First-principles data

When CeLi2In (P4/mmm) (applied [001]–[100] shear of +4.5%) is calculated with MS0, the density of states within about 0.2 eV of the Fermi level is 1.151 states/eV per atom, the mean Fermi velocity is 2.570 10⁵ m/s and the energy relative to the unstrained cell is 4.231 meV/atom.

When Cd2SnGeAs4 (I-42m) (applied [110]–[001] shear of +3%) is calculated with DFT (PBEsol), the density of states within about 0.2 eV of the Fermi level is 0.112 states/eV per atom, the energy relative to the unstrained cell is 2.388 meV/atom and the shear stress is 0.954 GPa.

We ran DFT (r2SCAN) on VRe (P21/m) and found that its density of states within about 0.2 eV of the Fermi level is 0.528 states/eV per atom, its mean Fermi velocity is 5.581 10⁵ m/s and its energy relative to the Imma structure is 58.35 meV/atom.

When AuAlTi2O6 (P4/mmm) is calculated with OFR2 (remark: doubtful: the average over energy may be far from the value at the Fermi level itself, and can even change the other way), the density of states within about 0.2 eV of the Fermi level is 0.221 states/eV per atom.

When Hf2Ir3Ni3 (Pmmm) (biaxially strained by -0.75% in the (010) plane) is calculated with MS-PBEl, the density of states within about 0.2 eV of the Fermi level is 0.773 states/eV per atom.

When Lu2Co3NiSi4 (C222) is calculated with HSEsol, the density of states within about 0.2 eV of the Fermi level is 0.382 states/eV per atom.

When Ta2Pt (I4/mcm) is calculated with DFT (PBEsol), the density of states within about 0.2 eV of the Fermi level is 0.720 states/eV per atom.

When Nb4Li3 (P6/mmm) is calculated with hybrid DFT (HSE06), the density of states within about 0.2 eV of the Fermi level is 0.794 states/eV per atom.

When CoNi2Se4 (C2/m) is calculated with rSCAN, the density of states within about 0.2 eV of the Fermi level is 0.581 states/eV per atom.

When Ru3Co (Pmm2) is calculated with DFT-LDA, the density of states within about 0.2 eV of the Fermi level is 1.110 states/eV per atom, the mean Fermi velocity is 3.584 10⁵ m/s and the largest spin moment on one atom is 0.002 μB.

We ran HSEsol on Sc2C (P-3m1) (-2.25% biaxial strain in the (0001) plane) and found that its density of states within about 0.2 eV of the Fermi level is 0.503 states/eV per atom, its mean Fermi velocity is 2.747 10⁵ m/s, its energy relative to the unstrained cell is 15.53 meV/atom and its mean in-plane stress, positive in tension is -6.645 GPa.

We ran mBEEF on Cu8SnGe (P422) and found that its density of states within about 0.2 eV of the Fermi level is 0.246 states/eV per atom.

When Ru3Ga2B2 (Cmmm) (under uniaxial strain of +2.4% in the [001] direction) is calculated with DFT (PBEsol), the density of states within about 0.2 eV of the Fermi level is 0.527 states/eV per atom, the energy relative to the unstrained cell is 5.589 meV/atom and the uniaxial stress, positive in tension is 5.189 GPa.

When D019 MoCo3 (biaxially strained by -0.5% in the (0001) plane) is calculated with PBEsol+SOC, the density of states within about 0.2 eV of the Fermi level is 0.814 states/eV per atom, the largest spin moment on one atom is 0.335 μB and the largest orbital moment on one atom, in size is 0.011 μB.

We ran DFT-LDA on MoCr4Zn (F-43m) and found that its density of states within about 0.2 eV of the Fermi level is 0.454 states/eV per atom.

We ran rev-vdW-DF2 on 1T-TiSe2 (P-3m1) (under uniaxial strain of -0.75% in the [1-100] direction) and found that its density of states within about 0.2 eV of the Fermi level is 0.333 states/eV per atom, its mean Fermi velocity is 3.828 10⁵ m/s, its energy relative to the unstrained cell is 0.457 meV/atom and its uniaxial stress, positive in tension is -0.755 GPa.

We ran DFT (r2SCAN) on beta1-Cu3Al (under uniaxial strain of +0.5% in the [111] direction) and found that its density of states within about 0.2 eV of the Fermi level is 0.255 states/eV per atom, its mean Fermi velocity is 12.29 10⁵ m/s, its energy relative to the unstrained cell is 0.216 meV/atom and its uniaxial stress, positive in tension is 1.371 GPa.

When Au2NiSn (R3m) (+1.8% shear strain between [1-100] and [0001]) is calculated with hybrid DFT (HSE06), the density of states within about 0.2 eV of the Fermi level is 0.379 states/eV per atom, the mean Fermi velocity is 8.656 10⁵ m/s, the energy relative to the unstrained cell is 0.135 meV/atom and the shear stress is 0.175 GPa.

We ran hybrid DFT (HSE06) on Ca2Pt2In (C2/c) (+1.5% biaxial strain in the (100) plane) and found that its density of states within about 0.2 eV of the Fermi level is 0.283 states/eV per atom, its energy relative to the unstrained cell is 3.469 meV/atom and its mean in-plane stress, positive in tension is 1.593 GPa.

When TiRuPtCu (Pmmm) (at p = 6 GPa) is calculated with DFT (PBEsol), the density of states within about 0.2 eV of the Fermi level is 0.918 states/eV per atom and the mean Fermi velocity is 2.667 10⁵ m/s.

We ran DFT (PBEsol) on Fe2PdMn6 (C2/m) (keeping the Fe2PdNi6 lattice) (remark: doubtful) and found that its density of states within about 0.2 eV of the Fermi level is 1.228 states/eV per atom, its spin polarisation near the Fermi level is 2.20 % and its largest spin moment on one atom is 2.090 μB.

We ran DFT (PBEsol) on rhombohedral LaNiO3 (under uniaxial strain of +2.4% in the [1-100] direction) (remark: doubtful: the average over energy may be far from the value at the Fermi level itself, and can even change the other way) and found that its density of states within about 0.2 eV of the Fermi level is 0.353 states/eV per atom.

When Cu2Ge2PBi3 (C2) is calculated with WC, the density of states within about 0.2 eV of the Fermi level is 0.248 states/eV per atom.

We ran DFT (PBEsol) on PtCo3 (Pm-3m) and found that its density of states within about 0.2 eV of the Fermi level is 1.215 states/eV per atom, its mean Fermi velocity is 3.291 10⁵ m/s, its spin polarisation near the Fermi level is -63.92 %, its shear modulus (Hill average) is 112.5 GPa, its Young's modulus (Hill average) is 291.3 GPa and its elastic constant C11 is 321.3 GPa.

When TaPt2S2Se4 (P3m1) (keeping the TaSn2S2Se4 lattice) is calculated with DFT-LDA, the density of states within about 0.2 eV of the Fermi level is 0.282 states/eV per atom.

When fcc Co is calculated with DFT (r2SCAN), the density of states within about 0.2 eV of the Fermi level is 0.650 states/eV per atom, the mean Fermi velocity is 5.370 10⁵ m/s, the spin polarisation near the Fermi level is -61.32 %, the shear modulus (Hill average) is 109.4 GPa, the Young's modulus (Hill average) is 280.4 GPa and the elastic constant C11 is 289.7 GPa. Experimentally, Co (Fm-3m) has a Young's modulus of 199.7 GPa (β (fcc), 298 K) and a C11 of 225 GPa (298 K). Experimentally, Co (P63/mmc) has a shear modulus of 80 GPa (298 K).

When CoFe6 (R-3m) is calculated with DFT (r2SCAN), the density of states within about 0.2 eV of the Fermi level is 1.608 states/eV per atom.

When Fe3Pt4Ga (Pmmm) is calculated with DFT-LDA, the density of states within about 0.2 eV of the Fermi level is 0.682 states/eV per atom, the spin polarisation near the Fermi level is -39.62 %, the largest spin moment on one atom is 2.845 μB, the magnetocrystalline anisotropy (positive for an easy axis) is -0.563 meV/atom, the magnetocrystalline anisotropy per volume (positive for an easy axis) is -6.767 MJ/m³ and the orbital moment of the most magnetic element is 0.066 μB.

When AgAu3Ge (C2/c) (keeping the AgAu3Sn lattice) is calculated with DFT-LDA, the density of states within about 0.2 eV of the Fermi level is 0.303 states/eV per atom.

We ran HSEsol+SOC on Zr2Te (Cmcm) and found that its density of states within about 0.2 eV of the Fermi level is 0.419 states/eV per atom.

When NbCr3Al2C2 (P3m1) is calculated with HSEsol+SOC, the density of states within about 0.2 eV of the Fermi level is 0.311 states/eV per atom.

We ran DFT (r2SCAN) on Mo2Ge3 (C2/m) (keeping the Ta2Ge3 lattice) and found that its density of states within about 0.2 eV of the Fermi level is 0.637 states/eV per atom.